{"formula": "cubic perovskite PbTiO3", "xc": "LAK", "directional harmonic mean hole mass ⟨1/mh*⟩⁻¹ [m_0]": 0.469}
{"formula": "SrSc2TiO6", "sg": "R32", "xc": "r2SCAN meta-GGA", "density ρ [g/cm³]": 4.208, "average nearest-neighbour interatomic distance [angstrom]": 1.968, "lattice constant a [angstrom]": 5.568, "c [angstrom]": 14.17, "Sr-site bond length averaged over the 3 nearest neighbours [angstrom]": 2.360}
{"formula": "GeBiInSe4", "case": "two-dimensional crystal", "xc": "DFT (PBE)", "remark": "doubtful", "ionization potential (IP) [eV]": 5.7}
{"formula": "Pb2SnTiO6", "sg": "Pmm2", "xc": "MACE-MPA-0 (machine-learned potential)", "volume per atom [Å³ per atom]": 14}
{"formula": "ZnScAlO4", "sg": "R3m", "case": "4 GPa", "xc": "MACE-MPA-0 (machine-learned potential)", "volume per atom [Å³ per atom]": 11}
{"formula": "ScVGe4", "sg": "F222", "case": "+1% biaxial strain in (010), no Poisson relaxation", "xc": "DFT (PBE)", "average nearest-neighbour interatomic distance [angstrom]": 2.695, "minimum first-shell distance around V [angstrom]": 2.701, "d_max from V to its first coordination shell [angstrom]": 2.961}
{"formula": "Ga3AlP3As", "sg": "R3m", "xc": "PET-OMat-S+D3(BJ) (machine-learned potential)", "volume per atom [Å³ per atom]": 21}
{"formula": "Sr2ZrTiO6", "sg": "Amm2", "xc": "rigid-ion Morse (force field)", "remark": "doubtful", "volume per atom [Å³ per atom]": 13}
{"formula": "Ta2CoCu", "sg": "Amm2", "xc": "DFT (PBEsol)", "density ρ [g/cm³]": 14.03, "average nearest-neighbour interatomic distance [angstrom]": 2.523, "lattice constant a [angstrom]": 3.942, "b-axis length [angstrom]": 3.012, "c [angstrom]": 9.658, "Ta-site bond length averaged over the 7 nearest neighbours [angstrom]": 2.612}
{"formula": "ordered LiCl0.8Br0.2", "sg": "R-3m", "xc": "DFT (PBE)", "computed lowest direct bandgap [eV]": 5.282}
{"formula": "PbMg5S3Se3", "sg": "Cm", "case": "2 GPa", "xc": "HSE06@PBE", "computed lowest direct bandgap [eV]": 3.158}
{"formula": "Ga2AlAs3", "sg": "P3m1", "xc": "GFN1-xTB (tight binding)", "volume per atom [Å³ per atom]": 23}
{"formula": "InGa3N3As", "sg": "P3m1", "xc": "PET-OMAD-S (machine-learned potential)", "formation enthalpy [eV/atom]": -0.2}
{"formula": "SrGaAl2Si", "sg": "P-3m1", "case": "-1% uniaxial strain along [1-100]", "xc": "r2SCAN+SOC", "density of states N(E) averaged over approximately EF ± 0.2 eV [states/eV per atom]": 0.282}
{"formula": "MoWO5", "sg": "I4mm", "case": "using the SnWO5 cell parameters", "xc": "DFT-LDA", "density of states N(E) averaged over approximately EF ± 0.2 eV [states/eV per atom]": 0.447}
{"formula": "LuPdZnAl", "sg": "F-43m", "xc": "MACE-MPA-0 (machine-learned potential)", "lowest zone-center optical phonon frequency (negative if imaginary) [cm^-1]": 77.49}
{"formula": "ZrWSi2", "sg": "P-6m2", "xc": "DFT (PBE)", "computed band gap Eg [eV]": 0.0}
{"formula": "Ta2W2Ge3Si5", "sg": "Pm", "case": "+1.2% strain applied along the [001] axis", "xc": "r2SCAN meta-GGA", "density of states N(E) averaged over approximately EF ± 0.4 eV [states/eV per atom]": 0.243, "energy relative to the unstrained structure [meV/atom]": 2.568, "tension-positive uniaxial stress [GPa]": 4.837}
{"formula": "Al3PAsSb", "sg": "Cm", "case": "+1.5% biaxial strain parallel to (001)", "xc": "DFT (PBEsol)", "lattice constant a [angstrom]": 13.72, "b-axis length [angstrom]": 4.140, "c [angstrom]": 5.695, "density ρ [g/cm³]": 3.505, "average nearest-neighbour interatomic distance [angstrom]": 2.449, "minimum first-shell distance around As [angstrom]": 2.466}
{"formula": "CaCu5-type YNi5", "xc": "DFT (PBE)", "magnetization M [μB/atom]": 0.2}
{"formula": "AlAs", "case": "-3% biaxial strain parallel to (001)", "xc": "DFT (PBE)", "volume per atom [Å³ per atom]": 23, "measured": "unstrained AlAs (F-43m): volume 22.67 Å³/atom (diffraction)"}
{"formula": "Mg6LuSc", "sg": "P-6m2", "xc": "DFT (PBE)", "formation enthalpy [eV/atom]": 0.0}
{"formula": "Rh2Au2CS", "sg": "P4mm", "xc": "rev-vdW-DF2", "formation enthalpy [eV/atom]": 0.7}
{"formula": "GdScO3", "sg": "Pnma", "case": "+1.5% strain applied along the [100] axis", "xc": "rigid-ion Morse (force field)", "volume per atom [Å³ per atom]": 13, "measured": "unstrained GdScO3 (Pnma): volume 12.47 Å³/atom (diffraction)"}
{"formula": "In4TeSe2S", "sg": "P3m1", "xc": "PBE+D4", "remark": "without LO-TO splitting", "highest-frequency Γ mode without LO–TO splitting [cm^-1]": 248}
{"formula": "MgHgPbSe3", "sg": "P-6", "xc": "DFT (PBE)", "density of states N(E) averaged over approximately EF ± 0.2 eV [states/eV per atom]": 0.562}
{"formula": "BaSrHf2O6", "sg": "Pmm2", "xc": "MACE-MPA-0 (machine-learned potential)", "lowest zone-center optical phonon frequency (negative if imaginary) [cm^-1]": -54.75}
{"formula": "AlN", "sg": "P63/mmc", "xc": "PW91", "remark": "doubtful: it includes the strain energy of another functional's geometry", "ΔE relative to the B1 phase [meV/atom]": 160.5}
{"formula": "SbO2", "sg": "I41/amd", "xc": "MS2", "remark": "doubtful: it includes the strain energy of another functional's geometry", "formation enthalpy [eV/atom]": -1.3, "measured": "Sb2O4 (cervantite, Pna21): formation enthalpy -907.5 kJ/mol (298.15 K)"}
{"formula": "ordered In0.5Ga0.5S", "sg": "P63mc", "xc": "PET-MAD-S 1.6+D3(BJ) (machine-learned potential)", "single-crystal elastic constant C44 [GPa]": 11.01, "Poisson's ratio (Voigt–Reuss–Hill average)": 0.262}
{"formula": "CoNi3Cu8", "sg": "Pm-3m", "case": "-2.4% biaxial strain parallel to (110)", "xc": "DFT (PBE)", "magnetization M [μB/atom]": 0.1}
{"formula": "InH2F", "sg": "P4/mmm", "xc": "r2SCAN meta-GGA", "formation enthalpy [eV/atom]": -0.7}